DFT-LDA run on Pb2TiSnO6 [P4mm] finished: E_f = -2.2 eV/atom
DFT (PBE) run on trigonal ordered HgS0.5Se0.5 [P3m1] (remark: doubtful) finished: modulus of rigidity (Hill average) = 13.71 GPa, VRH Young's modulus = 37.38 GPa, elastic modulus C11 = 64.33 GPa, elastic modulus C12 = 41.02 GPa, elastic modulus C13 = 30.83 GPa, elastic modulus C33 = 76.89 GPa
DFT-LDA run on orthorhombic Ca2Mg2OF6 [Pmmn] finished: calculated lowest direct band-gap energy E_dir = 4.484 eV
DFT (PBE) run on LiAgO [I4/mmm], started as I-4m2 finished: ΔE (vs. R3m phase) = -221.7 meV/atom
SevenNet-0 (machine-learned potential) run on orthorhombic TaOTe [Cmmm] (remark: doubtful: it relaxed to a cell whose proportions differ from the given one's by over 8%) finished: softest optical mode frequency at q = 0 (negative if unstable) = -30.27 cm⁻¹
HSE06@PBE run on tetragonal ordered Hf0.5Zr0.5O2 [P-4m2], [001] axis strained by -3%, remaining dimensions unchanged finished: calculated lowest direct band-gap energy E_dir = 6.113 eV
DFT (r2SCAN) run on BaNaP6 [Cm] finished: average volume per atom = 23 Å³ per atom
PBE0 run on 2H-CuInO2 finished: calculated energy band gap = 2.5 eV
PBE+U run on KAlV3O8 [Cm] finished: magnetization M = 0.2 μB/atom
DFT (PBEsol) run on eta-AuSn4 [Ccce] finished: density ρ = 8.962 g/cc, avg. NN distance r_NN = 2.861 Å, a = 6.487 Å, b = 11.77 Å, unit-cell edge length c = 6.520 Å, average of the 8 shortest interatomic distances from the Au site = 2.874 Å [observed: a = 6.547, b = 11.757, c = 6.496 Å (X-ray diffraction, on the paper's own axes); AuSn4 (η, PtSn4 type, Aea2): density 9.2 g/cm³]
CHGNet 0.3.0 (machine-learned potential) run on cubic VGe3 [Pm-3n], -1.5% strain applied along the [111] axis finished: E_strain = -11.78 meV/atom, applied uniaxial stress (σ > 0 for tension) = 6.031 GPa
DFT-LDA run on VBC [P-6m2], +2.4% biaxial strain in the (11-20) plane finished: (11-20) out-of-plane strain = -1.843 %